DFT results

Task: estimate the HSEsol result for triclinic K8Ag8Bi7GaCl40 (P-1) (ISPIN = 1).
Answer: computed lowest direct bandgap 3.64 eV and ρ_calc 3.58 g cm⁻³

Q: What does r2SCAN give for the (001) surface of FeCo5Ga2 (I4/mmm)?
A: The vacuum work function is 4.50 eV.

Q: What does r2SCAN give for γ-InSe (R3m)?
A: The ε_elec from r2SCAN is 7.22.
Measurements on InSe (R3m) find an electronic permittivity of 7 (layered, along c, reflectivity).

Q: What does r²SCAN+rVV10, against HSE06's band edges give for a Ge-on-Se substitution (GeSe) in trigonal Mg4CdSe5 (P3m1)?
A: The donor level below the CBM is 1.59 eV, the energy of the defect's acceptor level (E_VBM = 0) is 1.26 eV, the ionisation energy of the defect's deepest level with respect to the closer band edge is 1.26 eV, the defect PL peak position is 0.00 eV and the classical capture barrier height in the configuration coordinate diagram is 0.00 eV.